ordered Sn0.2Si0.8 in Cm was studied in PBEsol, where its cell parameter a equals 6.920 Å, its cell parameter along the b axis equals 3.998 Å and its unit-cell parameter c equals 16.52 Å.

PbBrI in P3m1 was studied in HSE06@PBE, where its calculated min. direct gap equals 3.076 eV.

Within PBEsol, an As-for-Si substitution (14-fold site) in TiTaSi4 in F222 (1/24 substitution) is found to have a cell parameter a of 4.775 Å, a cell parameter along the b axis of 8.271 Å, a unit-cell parameter c of 8.586 Å, an average distance from the dopant site to its 14 nearest neighbors of 2.852 Å and a volume change per atom of 0.484 %.

Within PBEsol, an Au-for-Mg substitution in MgCu2 in R-3m (doped at 1 in 8, biaxially strained by -1.5% in the (111) plane) is found to have an electronic density of states near the Fermi level (within about 0.4 eV) of 0.357 states/eV per atom.

A Ga-for-Al substitution (next to 6 Al and 6 V) in TiV3Al2C2 in P3m1 (1/8 substitution) was studied in PET-OMat-S (machine-learned potential), where its substitution energy E_sub equals 0.0 eV.

Within PBE+D3(BJ), a sheet of Al2SeS in P63mc (1 layer) (remark: doubtful) is found to have an effective mass of electrons of 0.55 mₑ.

Te substituting for I in KIF4 in Fmmm (1 in 4) was studied in PBE0@PBE, where its calculated largest energy gap near the Fermi level equals 3.178 eV, its calculated gap between the highest occupied and lowest unoccupied levels equals 3.178 eV, its net spin magnetization integrated over the cell equals 1 Bohr magnetons and its maximum local spin moment equals 0.385 Bohr magnetons.

ordered Hf0.5Ti0.5Sn0.5Si0.5O4 in I-4m2 was studied in PBE+U+D3(BJ)-ATM, where its effective mass of electrons equals 0.89 mₑ.

A neutral N vacancy (site 2 of 4) in alpha-Si3N4 in P31c (28-atom cell, Si-rich) was studied in PBE, where its defect formation enthalpy ΔHf equals 3.6 eV.

Within vdW-DF-cx, FeGa3 in P42/mnm (remark: doubtful: it includes the strain energy of another functional's geometry) is found to have a ΔHf of -0.3 eV atom⁻¹. In the lab, FeGa3 (P42/mnm) shows a formation enthalpy of -99.2 kJ/mol (powder, 298 K, direct synthesis calorimetry).

Within PBEsol, a neutral Li interstitial in SiGe in P1 (32-atom cell) is found to have a maximum change in position of a host atom of 0.095 Å.

Neutral antisite Se on the P sublattice in a sheet of MnP2GeSe6 (30-atom supercell, referenced to the pure elements) was studied in PBEsol, where its defect formation enthalpy ΔHf equals 1.3 eV.

The (0001) surface of AgMg3 in P63/mmc (4.9 Å film) was studied in LDA (VWN) (remark: doubtful: it includes the strain energy of another functional's geometry), where its surface energy γ equals 0.8 J m⁻².

Within PBEsol, the (11-20) surface of CoNiSi4 in R-3m (3.8 Å film) (remark: doubtful: it includes the strain energy of another functional's geometry) is found to have a surface energy γ of 1.7 J m⁻².

A Se-for-Cl substitution in CsHClF in Ima2 (1/8 substitution) was studied in HSE06@PBE, where its calculated largest energy gap near the Fermi level equals 2.804 eV, its calculated gap between the highest occupied and lowest unoccupied levels equals 1.800 eV, its net spin magnetization integrated over the cell equals 1 Bohr magnetons and its maximum local spin moment equals 0.344 Bohr magnetons.

The (110) surface of Fe2CoPd in P4/mmm (7.8 Å film) was studied in LDA (remark: doubtful: it includes the strain energy of another functional's geometry), where its surface energy γ equals 2.6 J m⁻².